| Compound | Symmetry | System | Functional | Remark | Result | experimental value |
|---|---|---|---|---|---|---|
| IrTa2 | I4/mmm, tetragonal | - | MS0 | - | cell volume per atom 16.4 Å3/atom | - |
| Au2Se2SnTe | Cmc21, orthorhombic | at 0.5 gigapascals | r2SCAN | - | calculated direct band gap 0.243 eV | - |
| RbSbV2O6 | I-42m | at 9 GPa | r2SCAN | - | dilatation ΔV/V -4.189 % | - |
| BiN2F5 | Immm | +1.5% biaxial strain in the (100) plane | G0W0+BSE | - | binding energy Eb of the lowest-energy direct exciton 3.753 eV; lowest optically allowed excitonic transition energy 3.706 eV; BSE refractive index at 589 nm 1.446 | - |
| Sc3Rh4CoC2 | P4/mbm | - | PBE | - | E_f -0.44 eV per atom | - |
| AuAg | R-3m | - | WC | doubtful: it includes the strain energy of another functional's geometry | E_f -0.05 eV per atom | Ag0.5Au0.5 (alloy, Fm-3m): formation enthalpy -0.95 kcal/mol (solid solution) |
| SbTa5 | P-62m, hexagonal | - | WC | - | DOS within ~0.2 eV of EF 0.948 states/eV per atom | - |
| GeTe4Zn2 | I-42m, tetragonal | - | r2SCAN | - | a 6.120 angstrom; c-axis length 11.59 angstrom; mass per unit volume 5.459 g/cm^3; nearest-neighbor distance averaged over all atoms 2.624 angstrom | - |
| BGeMn | P21/m, monoclinic | - | HSE06 | doubtful | calculated direct band gap 0.640 eV | - |
| iron chromium sulfide (FeCr2S4) | Fd-3m, cubic | uniaxial ε_[001] = +1%, ε⊥ = 0 | PBEsol | - | calculated band-gap energy 0.00 eV | - |
| BeCd2HgMg2Te6 | Pm, monoclinic | - | SCAN | - | CBM effective mass 0.13 m₀ | - |
| Br6K2LiSc | P4/mbm, tetragonal | - | HSE06 | - | median optical transition energy 9.412 eV | - |
| Ag2Al | I4/mmm, tetragonal | - | HSE06 | - | DOS within ~0.2 eV of EF 0.189 states/eV per atom; mean magnitude of the group velocity on the Fermi surface 13.81 10⁵ m/s | - |
| O2Y | Fm-3m, cubic | - | LDA | doubtful: it includes the strain energy of another functional's geometry | E_f -3.06 eV per atom | - |
| Ag2CaS2 | P-3m1, trigonal | at 10 gigapascals | HSE06 | - | dilatation ΔV/V -11.47 % | - |
| Ni2RhW | P4/mmm, tetragonal | using the TaRhNi2 cell parameters | v2-sregTM | - | net spin moment 0.19 μ_B/atom | - |
| AsIn3Sb2 | I4/mmm, tetragonal | - | PET-OMat-S (machine-learned potential) | - | cell volume per atom 27.3 Å3/atom | - |
| hafnium silicate (HfSiO4) | I41/amd, tetragonal | under uniaxial strain of +1% in the [001] direction | r2SCAN | - | calculated direct band gap 6.418 eV | - |
| thortveitite-type magnesium pyroarsenate | - | under uniaxial strain of +2% in the [010] direction | r2SCAN | - | a 6.495 angstrom; b-axis length 8.708 angstrom; c-axis length 4.749 angstrom; mass per unit volume 3.944 g/cm^3; nearest-neighbor distance averaged over all atoms 1.756 angstrom; d_min(O–first shell) 1.683 angstrom | Mg2As2O7 (C2/m): a = 6.567, b = 8.524, c = 4.739 Å (X-ray diffraction, on the paper's own axes); unstrained Mg2As2O7 (thortveitite type, C2/m): density 3.982 g/cm³ (directly measured density) |
| Ba2Cs2STe2 | C2/m, monoclinic | - | AK13 | - | directionally averaged hole effective mass (harmonic mean) 1.056 m₀ | - |
| Pb3MgHg2Te6 | Cmmm | at 8 GPa | MACE-MPA-0 (machine-learned potential) | - | cell volume per atom 27.9 Å3/atom | - |
| Bi2ClGdO4 | P4/mmm, tetragonal | (001) biaxial strain, ε = -1% | PBEsol | - | lowest ω_opt(Γ) (< 0 if imaginary) 57.29 cm^-1 | - |
| SiSe2 | P-3m1 | - | MACE-MPA-0 (machine-learned potential) | doubtful: it includes the strain energy of another functional's geometry | E_f -0.30 eV per atom | SiSe2 (Ibam): formation enthalpy -180 kJ/mol (298 K, thermochemical tables) |
| C52H62Si2 | P-1, triclinic | - | r2SCAN+D3(BJ) | doubtful: two programs disagree under rVV10 | a 7.591 angstrom | a = 7.7, b = 8.246, c = 17.916 Å (single crystal, 123 K, single-crystal X-ray diffraction, on the paper's own axes) |
| Ba2MnNbO6 | Fm-3m, cubic | - | r2SCAN+SOC | not the ground state | DOS within ~0.2 eV of EF 0.172 states/eV per atom; highest spin magnetic moment among all atomic sites 3.727 Bohr magnetons; magnitude of the largest atomic orbital magnetic moment 0.013 Bohr magnetons | - |
| TiCuAgF8 | P3m1 | at 8 GPa | PBEsol | - | spin polarisation in the vicinity of the Fermi level -11.02 % | - |
| BaLaO6RuSr | F-43m, cubic | - | OFR2 | not the ground state | highest spin magnetic moment among all atomic sites 1.994 Bohr magnetons | - |
| PdTe2O6F2 | P-3 | - | HSE06 | - | calculated band-gap energy 0.00 eV | - |
| Nb2NiSi4Ti | Pm, monoclinic | - | PBEsol | - | average distance from the Nb site to the atoms in its nearest-neighbour shell 2.864 angstrom | - |
| C6H21AlN3P | Cc, monoclinic | - | LDA | - | calculated band-gap energy 4.14 eV | - |
| MgPb3SnTe5 | R3m | R3m order with 7% unlike pairs | r2SCAN | - | mass per unit volume 7.127 g/cm^3; nearest-neighbor distance averaged over all atoms 3.176 angstrom; a 4.511 angstrom; c-axis length 111.3 angstrom | - |
| Al5Pt2Rh3 | P4/mmm, tetragonal | - | PBEsol | - | DOS within ~0.2 eV of EF 0.412 states/eV per atom | - |